Task: estimate the r2SCAN result for IrSnAs (space group No. 31).
Answer: E_form -0.34 eV atom⁻¹

Task: estimate the r2SCAN result for LiTi2NbIn2 (space group No. 123).
Answer: E_form -0.23 eV atom⁻¹

Q: What does HSE06 give for BeThN2 (space group No. 122)?
A: The calculated minimum direct energy gap is 2.44 eV.

Q: What does r2SCAN give for Mg2Rh5BeB2 (space group No. 127)?
A: The E_form is -0.64 eV atom⁻¹.

Task: estimate the r2SCAN result for BaThIr2N2 (space group No. 115).
Answer: E_form -0.90 eV atom⁻¹

Q: What does r2SCAN give for MoSI (space group F-43m)?
A: The optical dielectric constant is 8.50, the lowest zone-center optical phonon frequency is 87 1/cm, the maximum phonon frequency ω_max at Γ (with NAC) is 452 1/cm and the dielectric factor 1/ε∞ − 1/ε0 in the Fröhlich coupling is 0.0048.

Experimentally, Li2PbGeS4 (I-42m) has an optical gap of 2.41 eV (reported as an indirect gap, at an unstated temperature).
Task: estimate the an optimally tuned hybrid with spin-orbit coupling result for Li2PbGeS4 (space group No. 121).
Answer: calculated bandgap 2.46 eV

Q: What does r2SCAN give for Al2WN4 (space group No. 227)?
A: The ρ is 6.93 g cm⁻³, the energy relative to the most stable decomposition products is 111 meV/atom and the E_coh per atom is 5.92 eV atom⁻¹.